## RbLi3Al4H4 (space group Pm, no. 6), using the RbLi3Ga4H4 cell parameters
HSE results
calculated E_g^dir: 0.828 eV

## Cs2PdHgBr6 (space group I4/mmm, no. 139)
GGA-PBEsol results
calculated E_g^dir: 0.764 eV

## ScInCr2O8 (space group P-3m1, no. 164)
r²SCAN results
calculated E_g^dir: 1.266 eV

## TiBi2RuO6 (space group R3, no. 146)
HSE results
calculated E_g^dir: 2.133 eV
directionally averaged hole effective mass (harmonic mean): 1.855 m_e

## Ag2BiSbS2Cl4 (space group Amm2, no. 38)
HSE06+D3 results
calculated E_g^dir: 1.903 eV
median optical transition energy: 6.063 eV

## C16H6S6 (space group C2/c), at 6 GPa
DD-r²SCANH results
calculated E_g^dir: 2.294 eV

## elpasolite cesium silver bismuth chloride
GGA-PBEsol results
calculated E_g^dir: 2.666 eV

## SO3 (space group P21/c), -1% uniaxial strain along [001]
HSE06+D3(BJ) results
calculated E_g^dir: 7.581 eV

## C6H14Fe2N4O4Te2 (space group P-1, no. 2)
rVV10 results
calculated E_g^dir: 1.350 eV

## H6SeSBr2 (space group R3m), -1% biaxial strain in the (0001) plane
sX-LDA results
calculated E_g^dir: 5.146 eV

## chlorotrifluorosilane (SiClF3) (space group Cmc2_1, no. 36), pressurized to 4 GPa
r²SCAN-L results
calculated E_g^dir: 6.870 eV

## Y2S2Te (space group Immm, no. 71)
HSE results
calculated E_g^dir: 2.940 eV

## nitrous oxide (N2O) (space group Pnma, no. 62), pressurized to 4 GPa
r²SCAN+D3(BJ) results
calculated E_g^dir: 6.070 eV

## LiHg2TlTe4 (space group I-42m, no. 121)
r²SCANh results
calculated E_g^dir: 0.847 eV

## monoclinic tetrathiafulvalene (C6H4S4), pressurized to 8 GPa
DD-r²SCANH results
calculated E_g^dir: 1.857 eV

## LaInCl6 (space group C2/c, no. 15), using the YInCl6 cell parameters
r²SCAN+D3(BJ) results
calculated E_g^dir: 4.176 eV

## cadmium telluride (CdTe) (space group P6_422, no. 181)
PBE0 results
calculated E_g^dir: 1.566 eV
expt.: CdTe (cubic, F-43m): band gap = 1.45 eV

## In3GaSe3S (space group R3m, no. 160), +1.2% shear, axes [11-20] and [0001]
HSE06+D3(BJ) results
calculated E_g^dir: 1.288 eV

## SrMg2P2O8 (space group R3m, no. 160)
optB88-vdW+U results
calculated E_g^dir: 3.860 eV

## BeZn5Se2Te4 (space group P3m1, no. 156)
PBEsol0 results
calculated E_g^dir: 2.307 eV

## C11H24Cl6Al2Te2 (space group P-1, no. 2)
LC-ωPBE results
calculated E_g^dir: 10.54 eV

## BaCaBiBr (space group R-3m), -1.5% uniaxial strain along [1-100]
rSCAN results
calculated E_g^dir: 2.191 eV

## SrAl2P2 (space group P63/mmc)
HSE results
calculated E_g^dir: 2.015 eV
median optical transition energy: 4.629 eV

## calcium thioaluminate (CaAl2S4) (space group I422, no. 97), +0.8% [100] uniaxial strain
GW (G0W0@r²SCAN) results
calculated E_g^dir: 5.638 eV
expt.: CaAl2S4 (Fddd): optical gap = 4.83 eV (at 13 K, by optical absorption, on a single crystal)

## ordered Hf0.125Ti0.875O2 (space group P1, no. 1), -1% [001] uniaxial strain
LAK results
calculated E_g^dir: 2.960 eV

## ReSTe (space group F-43m, no. 216), +3% [110] uniaxial strain
TASK results
calculated E_g^dir: 0.610 eV

## HfNAt (space group Pmmn, no. 59)
B3PW91 results
calculated E_g^dir: 2.270 eV

## Cu2HPSe4 (space group P1)
HSE results
calculated E_g^dir: 1.367 eV

## Ge2Bi2S5 (space group P-3m1, no. 164), +1.2% (0001) biaxial strain
r²SCANh results
calculated E_g^dir: 1.147 eV
median optical transition energy: 3.313 eV

## Cu2InAlS2TeSe (space group P1)
PBEsol+D3 results
calculated E_g^dir: 0.704 eV

## CdGeTeO6 (space group P312)
HSE12s results
calculated E_g^dir: 4.761 eV

## ZrS2I2 (space group P-1, no. 2), +0.5% (001) biaxial strain
ωB97X results
calculated E_g^dir: 6.837 eV